DFT results

| Formula | Symmetry | Case | Functional | Result | experiment |
|---|---|---|---|---|---|
| Ti₄ZnB₆ | Cmmm, no. 65 | - | r²SCAN with the coupling to phonons | linear specific heat coefficient at the r2SCAN level 7.16 mJ/(mol K²) | - |
| low-temperature 2H-BaMnO₃ | - | - | DFT (r2SCAN) | average volume per atom 13.6 A^3/atom | volume 13.46 Å³/atom (diffraction) |
| LiAgGa2Te4 | I-42m | - | r²SCAN+rVV10 | E_form -0.48 eV/atom | - |
| Ti7Ta4N12 | C2/m | - | DFT (r2SCAN) | net spin moment 0.00 μB/atom | - |
| Ca₂(CN₂)Cl₂ | C2/m, no. 12 | - | r²SCANh | E_form -1.79 eV/atom | - |
| Sr₆Y₂O₉ | P3̄m1, no. 164 | - | r²SCAN+rVV10 | net spin moment 0.00 μB/atom | - |
| HgGeS | P2₁/m, no. 11 | - | hybrid DFT (HSE06) | calculated E_gap 0.51 eV | - |
| Ba2ZrTe2Se2 | Pbam | temperature: 300 | derived from AMSET without the carriers' screening of phonons (r²SCAN's bands fitted to HSE06's, with spin-orbit coupling), and from the phonons' Boltzmann equation (r²SCAN+rVV10) | maximum n-type thermoelectric figure of merit at 900 K (κL scaled from 300 K) 0.55 | - |